[rev-vdW-DF2] MnSeS (P3m1), 3 + 3 superlattice: volume = 18.6 Å³ per atom
[PET-MAD-S 1.6 (machine-learned potential)] tetragonal SnInPt2Ba2Ge4 (P4mm), m/n superlattice, m = 2, n = 2: volume = 23.5 Å³ per atom
[OFR2] NiIr2Si2 (P-3m1): volume = 13.4 Å³ per atom
[SevenNet-l3i5 (machine-learned potential)] orthorhombic ordered SrSi0.5Ge0.5O3 (Pmma), m/n superlattice, m = 2, n = 2: volume = 10.8 Å³ per atom
[HSE06] cubic AgYMgLi (F-43m), m/n superlattice, m = 1, n = 1: volume = 22.4 Å³ per atom
[r2SCAN+D3(BJ)] tetragonal Nb2S (P4/nmm): volume = 16.9 Å³ per atom
[PBEsol] UPS (P4/nmm): volume = 17.9 Å³ per atom [measured: volume 19.34 Å³/atom (diffraction)]
[PET-OMat-S (machine-learned potential)] tetragonal NiCoPt2Pd2 (P4mm), m/n superlattice, m = 1, n = 1: volume = 14.0 Å³ per atom